First-principles data

With r2SCAN, we obtain for FeB (Cmcm) (under biaxial strain of +2.4% in the (001) plane) a lattice constant a of 2.976 Å, a lattice constant b of 7.776 Å, a lattice constant c of 2.882 Å, a density of 6.639 g/cm³, a mean distance to the nearest neighbour of 1.965 Å and a shortest distance from Fe to its first shell of neighbours of 2.162 Å. In the lab, FeB (Cmcm) shows a = 2.951, b = 7.564, c = 2.953 Å (powder, X-ray diffraction, on the paper's own axes). In the lab, unstrained FeB (Pnma) shows a density of 6.75 g/cm³.
Calculations on Sc2Te (I4/mmm) (under biaxial strain of -1.5% in the (001) plane) with r2SCAN yield a lattice constant a of 4.049 Å, a lattice constant c of 16.27 Å, a density of 5.419 g/cm³, a mean distance to the nearest neighbour of 2.916 Å, a shortest distance from Sc to its first shell of neighbours of 2.863 Å and a longest distance from Sc to its first shell of neighbours of 3.016 Å.
Calculations on D03 AlFe3 (under biaxial strain of +3.6% in the (111) plane) with r2SCAN yield a lattice constant a of 5.893 Å, a density of 6.326 g/cm³, a mean distance to the nearest neighbour of 2.454 Å, a shortest distance from Fe to its first shell of neighbours of 2.448 Å, a longest distance from Fe to its first shell of neighbours of 2.585 Å and a strain normal to the (111) plane of -1.889 %. Measurements on unstrained AlFe3 (BiF3 type (D03), Fm-3m) find a = 5.792 Å. Measurements on unstrained AlFe3 (DO3, Fm-3m) find a density of 6720 kg/m³ (nominal AlFe3, alloy listed with about 2.5 wt% Cr and 1 wt% Nb).
Calculations on AgInBr4 (I-4) (at 3 GPa) with HSE06 yield a lattice constant a of 5.657 Å, a lattice constant c of 11.17 Å, a density of 5.039 g/cm³, a mean distance to the nearest neighbour of 2.532 Å and a mean distance from the Br site to its 2 nearest neighbours of 2.577 Å.
With PBEsol, we obtain for ordered MgSnSe1.5Te0.5 (Cm) a lattice constant a of 13.64 Å, a lattice constant b of 4.119 Å, a lattice constant c of 7.174 Å, a density of 5.442 g/cm³, a mean distance to the nearest neighbour of 2.829 Å and a β of the conventional cell of 100.1 °.
With r2SCAN, we obtain for ordered Ga0.5Al1.5NP (P3m1) (under biaxial strain of +4.5% in the (0001) plane) a lattice constant a of 3.661 Å, a lattice constant c of 11.19 Å, a density of 3.077 g/cm³, a mean distance to the nearest neighbour of 2.080 Å, a shortest distance from Ga to its first shell of neighbours of 1.908 Å and a longest distance from Ga to its first shell of neighbours of 2.160 Å.
With r2SCAN, we obtain for CaAgSb (P63mc) a lattice constant a of 4.737 Å, a lattice constant c of 7.737 Å, a density of 5.958 g/cm³ and a mean distance to the nearest neighbour of 2.921 Å.
Calculations on α-VBiPbO5 (at p = 7.5 GPa) with PBEsol yield a lattice constant a of 5.406 Å, a lattice constant b of 6.780 Å, a lattice constant c of 7.069 Å, a density of 8.387 g/cm³, a mean distance to the nearest neighbour of 1.903 Å and a shortest distance from O to its first shell of neighbours of 1.692 Å. As measured, VBiPbO5 (P-1) has a = 5.609, b = 7.111, c = 7.298 Å (298 K, X-ray and neutron diffraction, on the paper's own axes).
Calculations on ordered Rb0.5K0.5O (C2/c) (+0.75% uniaxial strain parallel to [001]) with HSE06 yield a lattice constant a of 6.921 Å, a lattice constant b of 7.173 Å, a lattice constant c of 6.739 Å, a density of 3.115 g/cm³, a mean distance to the nearest neighbour of 2.108 Å and a shortest distance from K to its first shell of neighbours of 2.690 Å.
Calculations on Zr2HfN (Immm) with r2SCAN yield a lattice constant a of 3.349 Å, a lattice constant b of 4.386 Å, a lattice constant c of 9.868 Å, a density of 8.591 g/cm³ and a mean distance to the nearest neighbour of 2.231 Å.
With r2SCAN, we obtain for AlInScN3 (P-3m1) a lattice constant a of 3.117 Å, a lattice constant c of 15.33 Å, a density of 5.893 g/cm³ and a mean distance to the nearest neighbour of 2.181 Å.
With r2SCAN, we obtain for WC-type ZrTe a lattice constant a of 3.807 Å, a lattice constant c of 3.869 Å, a density of 7.485 g/cm³ and a mean distance to the nearest neighbour of 2.928 Å. When ZrTe (P-6m2) is measured, a = 3.764, c = 3.86 Å (295 K, powder X-ray diffraction).